cubic LaAlO3 / MACE-MPA-0 (machine-learned potential) / volume 11.1 Å³/atom [experimental value: volume 11.08 Å³/atom (diffraction)]
Cu2ZnTiS4 [Pmn21] / PET-OMAD-S (machine-learned potential) / volume 18.4 Å³/atom
Sc3Ir2Zn [P4/mmm] / r²SCAN / volume 17.2 Å³/atom
Sr4Po3S [Pm-3m] / GGA-PBEsol / volume 35.9 Å³/atom